1. SrNi₂Si₂ (I4/mmm): HSE03 calculated energy gap 0.00 eV
2. orthorhombic LaYO3 (Pnma): evGW0@PBEsol calculated energy gap 7.97 eV
3. V₂RhGa (P4/mmm): WC calculated energy gap 0.00 eV
4. BaCaOS (P6₃mc): GGA-PBEsol calculated energy gap 3.26 eV
5. Hf2ZrCN2 (P3m1): optB86b-vdW calculated energy gap 0.00 eV
6. ordered Hf₀.₂Ti₀.₈S₂ (C2/m): GW (G₀W₀@r2SCAN) calculated energy gap 1.00 eV
7. Zr₅Ru₃ (P4/mmm): r²SCAN calculated energy gap 0.00 eV
8. orthorhombic antimony selenide (Pnma), -3% isotropic strain within the (010) plane: sX-LDA calculated energy gap 1.01 eV; vs lab value: unstrained Sb2Se3 (Pnma): band gap = 1.15 eV
9. TiPdAu (I4mm): HSE calculated energy gap 0.00 eV
10. Ge2STe (Cm), +0.5% biaxial strain in the (001) plane: r2SCAN0 calculated energy gap 1.45 eV
11. GeNi₃Si₂ (P4mm): PBEsol+DMFT calculated energy gap 0.00 eV
12. ordered MgSe₀.₇₅Te₀.₂₅ (Cm): r2SCANh+SOC calculated energy gap 3.03 eV
13. Y₂CoRu₃P₄ (C222), +1% isotropic strain within the (001) plane: GGA-PBEsol calculated energy gap 0.00 eV
14. AuPdSn (Pmn2₁), in the unit cell of AuInSn: HISS+SOC calculated energy gap 0.00 eV
15. Sr₂LaFeO₆ (Fm3̄m): evGW0@r2SCAN (remark: not the ground state) calculated energy gap 2.65 eV
16. BeGeN2 (I-42d): HSEsol calculated energy gap 4.36 eV; vs lab value: BeGeN2 (Pmc21): band gap = 4.9 eV (powder, diffuse reflectance)
17. SrAuZn (Imma), on the lattice of SrRhZn: HSE calculated energy gap 0.00 eV
18. ScPt₂In (Cmcm): HSE calculated energy gap 0.00 eV
19. Ti₄SiGe₃Te₄ (I4̄2m): HSE calculated energy gap 0.00 eV
20. ScAl₄AgSe₈ (R3m): r²SCAN calculated energy gap 0.86 eV
21. Ag2ZnSnS3Se (P1): HSE calculated energy gap 1.52 eV
22. K2PdSe2 (Immm), on the lattice of K2PdS2: HSE06@PBE calculated energy gap 1.55 eV
23. Ga₂AlP₃ (Pmm2): WC calculated energy gap 1.48 eV
24. Ti₂TaW₅ (C2/m): DFT-LDA calculated energy gap 0.00 eV
25. AlB₂PAs₂ (Imm2): AK13 calculated energy gap 1.72 eV
26. Ti₂NiPd (P4mm): HSE calculated energy gap 0.00 eV
27. YScIn₂N₄ (R3̄m), -0.8% uniaxial strain parallel to [0001]: HSE calculated energy gap 3.13 eV
28. ScCo₃B₂ (P6/mmm), +1% uniaxial strain parallel to [112̄0]: r²SCAN calculated energy gap 0.00 eV
29. ordered ZnS₀.₂₅Se₀.₇₅ (P3m1), -0.5% isotropic strain within the (0001) plane: GGA-PBEsol calculated energy gap 1.34 eV
30. PtZn₂In (I4̄m2): AM05 calculated energy gap 0.00 eV
31. Cs3KSe2 (P-4m2): PBEsol+SOC calculated energy gap 1.62 eV
32. Hf2AuCu (P4/mmm): WC calculated energy gap 0.00 eV